r2SCAN+U predicts that SrV4O9 (P4/n, #85) has a ρ_calc of 3.89 g/cm^3 and a formation energy ΔE_cp relative to the most competing phases of 17 meV atom⁻¹.
HSE gives AgZnGaS3 (Cm) a net spin moment of 0.00 μB per atom.
r2SCAN+U predicts that YCu3O2(SeO3)2Cl (Pmmn, #59) has a theoretical lowest direct bandgap of 1.98 eV.
r²SCAN predicts that the (112) facet of Sr2MnRuO6 (I4/m, #87) has a specific surface energy of 1.34 J/m^2.
linear response in r2SCAN predicts that CaLa2In3 (P-3m1, #164) has a r2SCAN e-ph coupling parameter λ (incl. SOC correction, if any) of 0.59.
Boltzmann equation in r2SCAN, with P's mass set to 74.9 gives RaMn2P2 (I4/mmm, #139) (temperature: 300, mass of: P, mass: 74.9) a mean relative phonon linewidth at room temperature (BTE, r2SCAN, one element's mass changed) of 1.00 %, a wave-like tunneling fraction of the lattice thermal conductivity at room temperature from the Boltzmann transport equation in r2SCAN with the mass of one element altered of 1.05 %, a Γ_4ph/Γ_total of heat-carrying phonons at room temperature (r2SCAN, BTE, mass of one element changed) of 10.1 % and a κ-weighted median phonon MFP at room temperature with mass substitution on one element (Boltzmann transport, r2SCAN meta-GGA) of 18.5 nm.
r²SCAN gives VW3 (Fm-3m) an average volume per atom of 15.2 A^3/atom.
a model fitted to full electron-phonon transport (PBEsol, on bands fitted to HSE06's, with spin-orbit coupling) predicts that chalcopyrite CuAlSe2 (I-42d, #122) (carriers: holes) has a peak directionally averaged thermoelectric power factor for holes, predicted by a model fit to full matrix elements of 11 μW/(cm K²).
GGA-PBEsol gives the (001) facet of AuSi (Cmcm, #63) a specific surface energy of 0.99 J/m^2.
G0W0@r2SCAN, before the exciton predicts that CdAlSbS (R3m, #160) has a one-shot GW bandgap before subtracting the exciton binding energy of 1.31 eV.
r2SCANh predicts that SrIn2O4 (P6_3, #173) has a theoretical lowest direct bandgap of 2.65 eV, a theoretical band gap in the presence of spin-orbit coupling of 2.65 eV, a ρ_calc of 5.37 g/cm^3 and a formation energy ΔE_cp relative to the most competing phases of 229 meV atom⁻¹. Experiment gives SrIn2O4 (orthorhombic, Pnma) a band gap of 3.67 eV (powder, diffuse reflectance).
r²SCAN predicts that SmPdGa3 (I-4m2, #119) has a ρ_calc of 8.32 g/cm^3, a formation energy ΔE_cp relative to the most competing phases of 30 meV atom⁻¹ and a density of states at the Fermi energy of 0.35 per eV per atom.
r²SCAN predicts that Ba8Pt3P (R-3m, #166) has an E_f of -0.77 eV atom⁻¹.
r²SCAN gives Pb2PtO6 (Pnnm) (temperature: 300) a four-phonon contribution to the total scattering rate of heat-carrying phonons at room temperature (BTE, r2SCAN) of 8.0 % and a r2SCAN BTE mean free path Λ_50 at 50% thermal conductivity accumulation at room temperature of 28.1 nm.
r2SCAN+rVV10 gives Li2BaTe2 (P-3m1, #164) a bulk elastic modulus of 29 GPa.
r²SCAN predicts that the (01-12) facet of Ba3Y4O9 (R3, #146) has a specific surface energy of 0.94 J/m^2.
r²SCAN predicts that the (111) facet of NdCd6 (P4/mmm, #123) has a specific surface energy of 0.69 J/m^2.
r²SCAN predicts that Sc2Fe3Ir (P6_3/mmc, #194) has a ρ_calc of 8.19 g/cm^3, a formation energy ΔE_cp relative to the most competing phases of 40 meV atom⁻¹, a cohesive energy (E_coh) of 5.30 eV atom⁻¹ and a density of states at the Fermi energy of 0.55 per eV per atom.
r2SCAN+rVV10 predicts that AsI7 (P-42_1m, #113) has an E_f of -0.02 eV atom⁻¹.
r2SCAN+rVV10 predicts that YTa3O9 (P2_1/m, #11) has a shear modulus of 94 GPa and an E of 235 GPa.
r2SCAN+U gives CaV2O(PO4)2 (Pnma, #62) an E_f of -2.79 eV atom⁻¹.
r2SCANh predicts that orthorhombic LaInO3 has a theoretical E_g of 4.33 eV.
Boltzmann equation in the hybrid HSE06, with Ag's mass set to 23 gives AgZn2AlS4 (I-42m) (temperature: 300, mass of: Ag, mass: 23.0) an off-diagonal share of the phonon thermal conductivity at room temperature in an HSE06 BTE calculation with the mass of one atomic species changed of 1.77 %, a relative contribution of four-phonon processes to the scattering of heat-carrying modes at room temperature, from the HSE06 Boltzmann transport equation with the atomic mass of one element modified of 14.1 %, a 50% heat accumulation mean free path Λ_50 at room temperature from the Boltzmann transport equation (HSE06, mass substitution on one element) of 157.1 nm, a lattice thermal conductivity along the a axis at room temperature from the Boltzmann transport equation using HSE06, with the mass of one element altered of 8.80 W m-1 K-1, a κ_ph,b (300 K, HSE06 BTE, modified mass for one atomic species) of 8.80 W m-1 K-1 and a c-axis lattice thermal conductivity κ_l at room temperature from Boltzmann transport with the HSE06 hybrid functional and a modified mass for one element of 7.82 W m-1 K-1.
PBEsol, at 300 K with vibrations gives Ti4N3 (Pm-3m, #221) a vibrationally corrected PBEsol equilibrium volume at room temperature of 10.59 A^3/atom.
r2SCAN+rVV10 gives the (0001) facet of Ca2AsBr (R-3m, #166) a specific surface energy of 0.47 J/m^2.
r²SCAN predicts that SrAgTeF (P4/nmm, #129) has a ρ_calc of 6.24 g/cm^3, a formation energy ΔE_cp relative to the most competing phases of -17 meV atom⁻¹ and a cohesive energy (E_coh) of 4.10 eV atom⁻¹.
r2SCAN+D4 predicts that GaSe2 (P-1, #2) has a frequency of the lowest Γ-point optical mode of 40 cm⁻¹, a highest zone-centre vibrational frequency including the LO shift of 315 cm⁻¹ and a largest eigenvalue of the static dielectric tensor of 12.4.
r²SCAN gives the (111) facet of Sr2HfS4 (Pbam, #55) a specific surface energy of 0.50 J/m^2.
r²SCAN gives CsK2Ho(PO4)2 (P-3m1) an E_f of -2.83 eV atom⁻¹.
r2SCAN+U gives the (10-12) surface of P2-NaCoO2 (P63/mmc) (no spin) a specific surface energy of 1.60 J/m^2.
r²SCAN predicts that the (210) facet of HfSb (P2_13, #198) has a specific surface energy of 1.27 J/m^2.
HSE predicts that Zn2SeS (I-42d, #122) has an E_f of -0.92 eV atom⁻¹.